Calculated properties

Ba2TiSnS6 (space group R-3) | r2SCAN | volume 23.9 Å³/atom
infinite-layer CuCaO2, +0.8% biaxial strain in the (110) plane | r2SCAN | volume 11.8 Å³/atom
Ir2RuW (space group Amm2) | r2SCAN | volume 14.3 Å³/atom
Cd3Mn3Se4Te2 (space group P3m1) | MACE-MPA-0 (machine-learned potential) (remark: not the ground state) | volume 30.4 Å³/atom
Nb2TiWC4 (space group Pmm2) | r2SCAN | volume 11.1 Å³/atom
Ni2CoTa (space group Fmmm) | HSE12s | volume 11.8 Å³/atom
8H-SiC (space group P63mc) | r2SCAN+D3(BJ)-ATM | volume 10.3 Å³/atom; vs experiment: volume 10.34 Å³/atom (8-layer polytype, diffraction)
NaCs2AsCl6 (space group Fm-3m) | r2SCAN | volume 29.2 Å³/atom
PdSe2 (space group Pa-3), +2.25% biaxial strain in the (001) plane | PBEsol | volume 19.8 Å³/atom; vs experiment: unstrained PdSe2 (Pbca): volume 21.20 Å³/atom (diffraction)
CsN3 (space group R-3m) | TPSS | volume 29.0 Å³/atom
lanthanum(II) bromide (LaBr2) (space group R3m), +1.2% biaxial strain in the (0001) plane | rVV10 | volume 34.3 Å³/atom; vs experiment: unstrained LaBr2 (P63/mmc): volume 33.71 Å³/atom (diffraction)
Co2NiGe2 (space group R3m), at 4 GPa | r2SCAN | volume 11.5 Å³/atom
AuPdCa2 (space group Fm-3m) | PET-OMat-S (machine-learned potential) | volume 23.3 Å³/atom
cubic germanium monoselenide | PBEsol+SOC | volume 21.6 Å³/atom; vs experiment: GeSe (Pnma): volume 22.57 Å³/atom (diffraction)
Ta2Ti (space group I4/mmm) | N12 | volume 17.3 Å³/atom
SnCdPb2Te4 (space group R-3m) | PBEsol | volume 31.1 Å³/atom
In5N2PAs2 (space group Imm2) | MACE-MPA-0 (machine-learned potential) | volume 22.7 Å³/atom
MnFeLaSi2 (space group I-4m2) | MACE-MPA-0 (machine-learned potential) | volume 16.8 Å³/atom
HfPd (space group P21/m) | HSE06 | volume 18.6 Å³/atom
Cd2CaCs2Se4 (space group C2/m) | r2SCAN+D3(BJ)-ATM | volume 31.8 Å³/atom
SrPt2B2C (space group I4/mmm) | PET-OMat-S (machine-learned potential) | volume 13.6 Å³/atom
LiKGeCl6 (space group F-43m) | PBEsol | volume 24.0 Å³/atom
Al4InSb2P3 (space group Cm) | PBEsol | volume 24.5 Å³/atom
Y3GeTe2 (space group P-3m1) | rMS-RPBEl | volume 28.5 Å³/atom
cadmium indium oxide (CdIn2O4) (space group P-42m) | SevenNet-l3i5 (machine-learned potential) | volume 18.2 Å³/atom; vs experiment: CdIn2O4 (Fd-3m): volume 13.75 Å³/atom (diffraction)
In2AlGaP2Sb2 (space group Pm) | HSE06 | volume 27.1 Å³/atom
Al3Ir2 (space group P-3m1) | r2SCAN | volume 15.5 Å³/atom
rock-salt hafnium mononitride, +2% biaxial strain in the (111) plane | PBEsol | volume 11.7 Å³/atom; vs experiment: unstrained HfN (Fm-3m): volume 11.53 Å³/atom (diffraction)
AuIrSr2C (space group P4/mmm) | LDA | volume 21.4 Å³/atom
TlK2Cl3 (space group Immm) | MACE-MPA-0 (machine-learned potential) | volume 33.8 Å³/atom
θ-MnN (space group I4/mmm), +2.4% biaxial strain in the (001) plane | optPBE-vdW | volume 9.3 Å³/atom
SnCd3S2Te2 (space group P3m1), at 6 GPa | HSE06 | volume 28.3 Å³/atom